K2Hf3OF12 (R-3m): calculated and measured properties

Volume: calculated: DFT (r2SCAN) 13.47 Å³/atom | experiment: 13.51 Å³/atom (293 K, diffraction)